Calculated properties

rSCAN run on CsNa2I3 (P-3m1, trigonal) finished: computed VBM–CBM gap = 4.0 eV
DFT-LDA run on LiLa2AuO2Se2 (P-4m2, tetragonal), +2.4% equibiaxial strain in (001) finished: computed VBM–CBM gap = 1.2 eV
hybrid DFT (HSE06) run on BeAg2GeTe3Se (P1, triclinic), at the lattice parameters of BeAg2SnTe3Se finished: computed VBM–CBM gap = 1.2 eV
AM05 run on Sc2ZrN3 (Immm), -0.5% uniaxial strain along [010] finished: computed VBM–CBM gap = 0.0 eV
SCAN run on InAlPb2 (P4/mmm, tetragonal) finished: computed VBM–CBM gap = 0.0 eV
HISS run on Fe3CoNi2 (P4/mmm) (remark: doubtful: the cell isn't fully relaxed) finished: computed VBM–CBM gap = 0.0 eV
HISS run on SnGe2SeTe2 (Cm, monoclinic) finished: computed VBM–CBM gap = 0.8 eV
HISS run on Ti3Cu4 (I4/mmm, tetragonal), uniaxial strain ∥ [001]: +1%, transverse dimensions constant finished: computed VBM–CBM gap = 0.0 eV
DFT-LDA run on Ti6BSb2 (P-62m, hexagonal) finished: computed VBM–CBM gap = 0.0 eV
hybrid DFT (HSE06) run on LaCuSi (P63/mmc, hexagonal) finished: computed VBM–CBM gap = 0.0 eV
GW (G₀W₀@r2SCAN) run on KLaCs2I6 (R3, rhombohedral) finished: computed VBM–CBM gap = 5.9 eV
hybrid DFT (HSE06) run on SnCd4Se5 (I-4, tetragonal) finished: computed VBM–CBM gap = 1.9 eV
r2SCAN+D3(BJ) run on Be2Si2Bi3Sb (C2, monoclinic) finished: computed VBM–CBM gap = 0.5 eV
AM05 run on TiCrRu5Ir (Amm2, orthorhombic), at p = 16 GPa finished: computed VBM–CBM gap = 0.0 eV
r2SCANh run on B4PAsSb2 (Amm2, orthorhombic) finished: computed VBM–CBM gap = 1.3 eV
DFT (r2SCAN) run on ZrTiVS6 (P3m1), on the lattice of ZrTiSnS6 finished: computed VBM–CBM gap = 0.0 eV
SG4 run on CsLiZrBr4Cl2 (C2, monoclinic) finished: computed VBM–CBM gap = 3.1 eV
hybrid DFT (HSE06) run on TiVAlN (P-6m2, hexagonal), at the lattice parameters of TiTaAlN finished: computed VBM–CBM gap = 0.0 eV
hybrid DFT (HSE06) run on Al4NP3 (Amm2, orthorhombic), +1.5% equibiaxial strain in (001) finished: computed VBM–CBM gap = 0.3 eV
GW (G₀W₀@r2SCAN) run on MgBeCd4Se2Te4 (C2) finished: computed VBM–CBM gap = 2.1 eV
hybrid DFT (HSE06) run on VHfCN (I-4m2, tetragonal), at the lattice parameters of TiHfCN finished: computed VBM–CBM gap = 0.0 eV
r2SCAN0 run on B2AsP (P3m1, trigonal), 3/3 superlattice finished: computed VBM–CBM gap = 2.5 eV
HSEsol+SOC run on rutile tungsten dioxide (P42/mnm, tetragonal), +1% equibiaxial strain in (100) finished: computed VBM–CBM gap = 0.0 eV
WC run on BaIr2P2 (I4/mmm, tetragonal) finished: computed VBM–CBM gap = 0.0 eV
r2SCAN+rVV10 run on TaPt2Al (P4/mmm, tetragonal) finished: computed VBM–CBM gap = 0.0 eV
WC run on Zn5SnSi (P4/mmm, tetragonal), at the lattice parameters of Pd5SnSi finished: computed VBM–CBM gap = 0.0 eV
HSEsol run on Ta2CuAgAl2 (C2/m, monoclinic) finished: computed VBM–CBM gap = 0.0 eV
hybrid DFT (HSE06) run on In2Ga2PSbAs2 (Pm, monoclinic), at the lattice parameters of In2Al2PSbAs2 finished: computed VBM–CBM gap = 0.6 eV
DFT-LDA run on zirconia (C2/m, monoclinic), at the lattice parameters of SnO2 finished: computed VBM–CBM gap = 4.0 eV [expt.: unstrained ZrO2 (phase not stated): band gap = 5.8 eV]
HSE12s+SOC run on Nb4TaCN4 (P-6m2, hexagonal) finished: computed VBM–CBM gap = 0.0 eV
hybrid DFT (HSE06) run on Sr2Hg2PAs (P-6m2) finished: computed VBM–CBM gap = 0.0 eV
HSEsol run on Ti (P6/mmm), -0.75% uniaxial strain along [0001] finished: computed VBM–CBM gap = 0.0 eV [expt.: unstrained Ti (P63/mmc): band gap = 0 eV (a metal, no gap)]